C5H5Ag2Cl2NS in No. 14
functional: r2SCAN+rVV10
distance between the nearest silver and chlorine atoms: 2.48 Å

BaCo3(CO3)4 in No. 146
functional: r2SCAN+U
distance between the nearest carbon and oxygen atoms: 1.27 Å
distance between the nearest cobalt and oxygen atoms: 2.04 Å
distance between the nearest barium and oxygen atoms: 2.59 Å

Cd3BeTe4 in No. 121
functional: r2SCAN+rVV10
C11: 62.5 GPa
C12: 38.8 GPa
C13: 38.9 GPa
C33: 60.8 GPa
C44: 24.2 GPa
C66: 24.8 GPa

Ti4ON3 in No. 221
functional: DFT-r2SCAN
volume-specific absorption cross-section σ_abs/V of a small sphere in H₂O (400–700 nm): 55 μm²/μm³
volume-specific absorption cross-section σ_abs/V of a small sphere in H₂O (700–1350 nm): 1.5 μm²/μm³

Mg2Fe3Ge in No. 194
functional: DFT-r2SCAN
volume-specific absorption cross-section σ_abs/V of a small sphere in H₂O (400–700 nm): 13 μm²/μm³
volume-specific absorption cross-section σ_abs/V of a small sphere in H₂O (700–1350 nm): 4.4 μm²/μm³

PdInSb in No. 216
functional: DFT-HSE06
bandgap calculated with spin–orbit coupling (SOC): 0.00 eV

Ag3Zn2In in No. 59
functional: DFT-r2SCAN
hyperbolic spectral bandwidth Δ(ħω): 0.00 eV
average interband dielectric loss factor ε″ over the 800–2500 nm band: 31

BaPdGeSi2 in No. 107
functional: DFT-r2SCAN
volume-specific absorption cross-section σ_abs/V of a small sphere in H₂O (400–700 nm): 14 μm²/μm³
volume-specific absorption cross-section σ_abs/V of a small sphere in H₂O (700–1350 nm): 6.2 μm²/μm³

ZrFe6Ge6 in No. 71
functional: DFT-r2SCAN
total magnetic moment per atom: 0.0 Bohr magnetons per atom

Na3Cr2ZrS6 in No. 12
functional: DFT-r2SCAN
Cr 3d projected DOS at the Fermi level (states/eV per Cr atom): 1.23
Zr 4d projected DOS at the Fermi level (states/eV per Zr atom): 0.59
S 3p projected DOS at the Fermi level (states/eV per S atom): 0.20

Zr5O2 in No. 15
functional: DFT-r2SCAN
real part of the dielectric function at 633 nm: 5.4
absorptive part ε2 of the complex permittivity for 633 nm light: 19

AlVMoO6 in P42nm
functional: r2SCAN+U
V/N: 10 Å^3/atom

CsYCo2Br8 in No. 12
functional: r2SCAN+U+rVV10
occupied Br 4p band center relative to the valence band maximum: -1.74 eV

TiFe4Si3 in No. 123
functional: DFT-r2SCAN
E_above_hull: 0.0 meV/atom
atomisation energy per atom: 5.08 eV atom⁻¹
density: 6.90 g/cc

Sc2Sn in No. 63
functional: DFT-r2SCAN
total magnetic moment per atom: 0.1 Bohr magnetons per atom

ScPd8In2 in No. 12
functional: DFT-r2SCAN
average interband dielectric loss factor ε″ over the 800–2500 nm band: 43

Mg5Ir4Sn in No. 12
functional: DFT-r2SCAN
unscreened free-carrier plasma energy ħω_p: 4.16 eV
minimum principal-axis bare plasma energy ħω_p,min: 3.71 eV
energy of the lowest-lying plasmon: 18.11 eV
plasmonic figure of merit −ε′/ε″ at 633 nm: 0.44
solar absorptance of an opaque sample: 38 %
luminous transmittance of a 10 nm thick film: 30 %

CsGaUO2(PO4)2 in No. 2
functional: DFT-r2SCAN
formation energy per atom: -2.7 eV atom⁻¹

NiPd2Cu in No. 123
functional: DFT-r2SCAN
total magnetic moment per atom: 0.4 Bohr magnetons per atom

V4WMn5 in P4/mmm
functional: DFT-r2SCAN
formation energy per atom: -0.1 eV atom⁻¹

YTa2Fe2 in I4/mmm
functional: DFT-r2SCAN
C11: 196 GPa
C12: 121 GPa
C13: 84.9 GPa
C33: 154 GPa
C44: 49.2 GPa
C66: 96.6 GPa

CrCo2InC in No. 123
functional: DFT-r2SCAN
Cr 3d projected DOS at the Fermi level (states/eV per Cr atom): 0.94
Co 3d projected DOS at the Fermi level (states/eV per Co atom): 0.77
In 5s projected DOS at the Fermi level (states/eV per In atom): 0.025
In 5p projected DOS at the Fermi level (states/eV per In atom): 0.19
C 2p projected DOS at the Fermi level (states/eV per C atom): 0.16

RbLi3U4S12 in No. 204
functional: DFT-r2SCAN
absolute local spin moment on U including SOC: 1.12 Bohr magnetons

K2Os(NO)(NO2)2Cl3 in No. 11
functional: r2SCAN shifted to the HSE06 gap
lowest photon energy with direct absorption coefficient α_dir ≥ 1 μm⁻¹: 3.78 eV
calculated onset–gap separation (E_onset − E_gap): 0.11 eV
lowest photon energy with direct absorption coefficient α_dir ≥ 10 μm⁻¹: 4.39 eV
direct contribution to the absorption coefficient at 589 nm: 0.00 per μm
ideal solar cell efficiency for a 0.5 μm thick absorber with direct absorption only: 0.3 %

Nb4Rh5In in No. 123
functional: DFT-r2SCAN
R(450 nm): 58 %
R(550 nm): 62 %
R(633 nm): 62 %
R(650 nm): 61 %

LaRhPt in No. 187
functional: DFT-r2SCAN
formation energy per atom: -0.9 eV atom⁻¹

BaLaGaO4 in No. 11
functional: DFT-r2SCAN
V/N: 17 Å^3/atom
measured: BaLaGaO4 (P212121): volume = 15.42 Å³/atom (diffraction)

Sr3RhN3 in No. 176
functional: DFT-r2SCAN
N-site Vzz: -3.91 ×10²¹ V/m²
EFG asymmetry parameter η at the N site: 0.47
size of the N NMR quadrupolar coupling CQ: 1.93 MHz
highest N NQR frequency: 1.68 MHz

Sr2Pt6GaB in No. 166
functional: DFT-r2SCAN
real part of the dielectric function at 633 nm: -2.8
absorptive part ε2 of the complex permittivity for 633 nm light: 23

Ti3C2 MXene in P63/mmc
functional: DFT-r2SCAN
R(450 nm): 43 %
R(550 nm): 46 %
R(633 nm): 52 %
R(650 nm): 53 %

CsTi2Cl7 in P21/m
functional: r2SCAN+U+rVV10
formation energy per atom: -2.0 eV atom⁻¹

Sc2NiZn16 in No. 160
functional: DFT-r2SCAN
formation energy per atom: -0.2 eV atom⁻¹